Calculated properties

r2SCAN predicts that MoCaO4 in P4/nbm, no. 125 has a V/N of 13 Å^3/atom. In the lab, MoCaO4 (I41/a) shows a volume of 12.99 Å³/atom (298 K, diffraction).
PBE gives Ta2Mn2Ce3O12 in P1, no. 1 a mass density of 7.04 g cm⁻³, an energy above the convex hull of competing phases of 68 meV atom⁻¹, a cohesive energy of the solid of 6.69 eV atom⁻¹ and a DOS at the Fermi level of 0.70 per eV per atom.